Computed values

PET-OMat-S (machine-learned potential) predicts that Ni5In (C2/m) (remark: without LO-TO splitting) has a maximum zone-center phonon frequency (no LO-TO splitting) of 277 1/cm. PET-OMat-S+D3(BJ) (machine-learned potential) gives AuHg2AlS4 (I-42m) (remark: without LO-TO splitting) a maximum zone-center phonon frequency (no LO-TO splitting) of 419 1/cm. PBEsol gives InGa3P3Sb (Pm, No. 6) ([010], [100] shear strain component = +4.5%) (remark: without LO-TO splitting) a maximum zone-center phonon frequency (no LO-TO splitting) of 342 1/cm. MACE-MPA-0 (machine-learned potential) predicts that Ti6PdSn2 (P-62m) (remark: without LO-TO splitting) has a maximum zone-center phonon frequency (no LO-TO splitting) of 209 1/cm. r2SCAN predicts that chalcopyrite CGSe (-0.5% isotropic strain within the (100) plane) (remark: without LO-TO splitting) has a maximum zone-center phonon frequency (no LO-TO splitting) of 246 1/cm. Experimentally, unstrained CuGaSe2 (I-42d) has a highest zone-centre phonon of 257 cm⁻¹ (polarised infrared reflectivity). r2SCAN predicts that PbCd3S4 (Cm, No. 8) (remark: without LO-TO splitting) has a maximum zone-center phonon frequency (no LO-TO splitting) of 307 1/cm. r2SCAN gives La2Ru2GeSi (P4mm) (at 4 GPa) (remark: without LO-TO splitting) a maximum zone-center phonon frequency (no LO-TO splitting) of 352 1/cm. PBEsol gives VPtGe (P21/m, No. 11) (remark: without LO-TO splitting) a maximum zone-center phonon frequency (no LO-TO splitting) of 316 1/cm. r2SCAN gives iron diphosphide (I4/mcm, No. 140) (remark: without LO-TO splitting) a maximum zone-center phonon frequency (no LO-TO splitting) of 403 1/cm. PET-OMat-S (machine-learned potential) predicts that Pb2ZnSSe2 (P-3m1, No. 164) (remark: without LO-TO splitting) has a maximum zone-center phonon frequency (no LO-TO splitting) of 259 1/cm. PET-OMat-S (machine-learned potential) predicts that Co2ZnSn (Fm-3m, No. 225) (+0.8% isotropic strain within the (110) plane) (remark: without LO-TO splitting) has a maximum zone-center phonon frequency (no LO-TO splitting) of 218 1/cm. HISS gives HfCuZn6 (P4/mmm, No. 123) (remark: without LO-TO splitting) a maximum zone-center phonon frequency (no LO-TO splitting) of 204 1/cm. HSE06 predicts that Pd2AuZn3 (P4/mmm, No. 123) (+1% isotropic strain within the (001) plane) (remark: without LO-TO splitting) has a maximum zone-center phonon frequency (no LO-TO splitting) of 192 1/cm. rVV10 predicts that ordered SnS1.5Te0.5 (P-3m1, No. 164) (under biaxial strain of +1% in the (0001) plane, other dimensions fixed) (remark: without LO-TO splitting) has a maximum zone-center phonon frequency (no LO-TO splitting) of 271 1/cm. r2SCAN gives CuAu-I Ga0.5Al0.5As (at p = 2 GPa) (remark: without LO-TO splitting) a maximum zone-center phonon frequency (no LO-TO splitting) of 385 1/cm. rVV10 gives Ti3Se3S2Te (P1) (remark: without LO-TO splitting) a maximum zone-center phonon frequency (no LO-TO splitting) of 321 1/cm.